cubic Ge4SiTi3 in No. 215 (on the lattice of Sn3SiGe4) was studied in HSEsol, where its computed energy gap equals 0.40 eV.

Within GW (G₀W₀@PBE), tetragonal barium dioxide is found to have a computed energy gap of 4.00 eV.

In experiments on TiO2 (phase not stated) at ambient pressure, the band gap is 3.2 eV (bulk). TiO2 in P42/nmc (at 10 GPa) was studied in SCAN, where its computed energy gap equals 2.81 eV.

Experiment gives Ba2O6TiZr (alloy, Pm-3m) a band gap of 3.3 eV (diffuse reflectance). Within WC, cubic Ba2O6TiZr in No. 225 is found to have a computed energy gap of 2.36 eV.

monoclinic O6SiTi2 in No. 5 (-1% uniaxial strain along [001]) was studied in DFT (PBEsol), where its computed energy gap equals 3.75 eV.

In the lab, unstrained MgF2 (P42/mnm) shows a band gap of 12.2 eV. rutile magnesium difluoride in No. 136 (-3.6% biaxial strain in the (001) plane, other dimensions held) was studied in HSE06 hybrid DFT, where its computed energy gap equals 9.83 eV.

monoclinic HfSi4Ti3 in No. 6 (-4.5% biaxial strain in the (001) plane, other dimensions held) was studied in MS2, where its computed energy gap equals 0.00 eV.

Experiment gives unstrained SrCl2 (Fm-3m) a band gap of 7.5 eV. Within HSE06 hybrid DFT, orthorhombic SrCl2 (strontium dichloride) in No. 58 (on the lattice of CaCl2) is found to have a computed energy gap of 6.89 eV.

Within HSEsol, orthorhombic Hf2O8TiZr in No. 25 is found to have a computed energy gap of 3.83 eV.

Within WC, lithiophilite (lithium manganese(II) phosphate) (remark: not the ground state) is found to have a computed energy gap of 2.06 eV.

tetragonal GeO8SiTiZr in No. 119 (at 10 GPa) was studied in DFT (PBEsol), where its computed energy gap equals 1.51 eV.

Within DFT (PBE), rhombohedral B2InO6Sc in No. 148 (+2.4% uniaxial strain along [1-100], other dimensions held) is found to have a computed energy gap of 3.90 eV.

NiBNP in P-6m2 (+2.4% biaxial strain in the (0001) plane, other dimensions held) was studied in DFT-LDA, where its computed energy gap equals 0.00 eV.

A sheet of Bi2ScSbTe6 was studied in HSE06 hybrid DFT, where its computed energy gap equals 1.33 eV.

Within r2SCAN meta-GGA, tetragonal NiRuSi4 in No. 123 is found to have a computed energy gap of 0.00 eV.

Pb3TiF10 in Pmmm was studied in PBEsol0, where its computed energy gap equals 4.04 eV.

When unstrained GaP0.5As0.5 (alloy, F-43m) is measured, the band gap is 2.05 eV. Within PBE0@PBE, CuAu-ordered AsGa2P in No. 115 (+3% biaxial strain in the (001) plane, other dimensions held) is found to have a computed energy gap of 1.62 eV.

Within HSEsol, W2SSe2Te in P3m1 (P3m1 order with 22% unlike pairs) (remark: doubtful: a label or description may not fit the structure that was computed) is found to have a computed energy gap of 0.94 eV.

Sc2V2GeSi in P4mm (+2% uniaxial strain along [100], other dimensions held) was studied in DFT (PBE), where its computed energy gap equals 0.00 eV.

Measurements on unstrained AgI (zincblende, F-43m) find a band gap of 2.8 eV. Within HSE06 hybrid DFT, cubic AgI (silver monoiodide) in No. 216 (+1.5% biaxial strain in the (001) plane) is found to have a computed energy gap of 2.47 eV.

In experiments on GaP (F-43m), the band gap is 2.24 eV (p-type). GaP in P-6m2 was studied in HSE06+D3(BJ), where its computed energy gap equals 0.00 eV.

An atomically thin sheet of Sb2SnTe4 (+6% uniaxial strain in its plane, at right angles to a shortest lattice vector, other dimensions held) was studied in DFT (PBEsol) (remark: doubtful: the gap is so narrow that the bands may be crossed or inverted), where its computed energy gap equals 0.13 eV.

When SnS (orthorhombic, Pnma) is measured, the band gap is 1.08 eV (single crystal, 300 K, indirect, optical absorption). Within DFT (PBE), β-stannous sulfide is found to have a computed energy gap of 0.30 eV.

hexagonal CsCrCl3 (cesium trichlorochromate(II)) in No. 194 (on the lattice of CsCuCl3) was studied in DFT (PBEsol), where its computed energy gap equals 0.00 eV.

Within DFT (PBEsol), tetragonal FeMnNi5Pt in No. 123 (-0.5% biaxial strain in the (100) plane) is found to have a computed energy gap of 0.00 eV.

Within PBE0, monoclinic GaMgN4SnY in No. 6 (on the lattice of MgInGaSnN4) is found to have a computed energy gap of 2.98 eV.

trigonal AgB2LiSi2 in No. 164 was studied in BLYP, where its computed energy gap equals 0.00 eV.

NbRuN2 in P-6 (at 1.5 GPa) was studied in vdW-DF, where its computed energy gap equals 0.00 eV.

Within B3LYP, orthorhombic Al4AsP3 in No. 38 (on the lattice of Al4P3Sb) is found to have a computed energy gap of 2.95 eV.

When unstrained Al2O5Si (andalusite, Pnnm) is measured, the band gap is 9.2 eV (300 K, normal-incidence specular reflectance). andalusite (Al2O5Si) (+3% uniaxial strain along [001]) was studied in HSE06@PBE, where its computed energy gap equals 6.62 eV.

trigonal N2ScY in No. 156 was studied in LDA (VWN), where its computed energy gap equals 0.00 eV.

As measured, Se (P3221) has a band gap of 1.8 eV (298 K). Within r²SCAN+rVV10, gray elemental selenium is found to have a computed energy gap of 1.05 eV.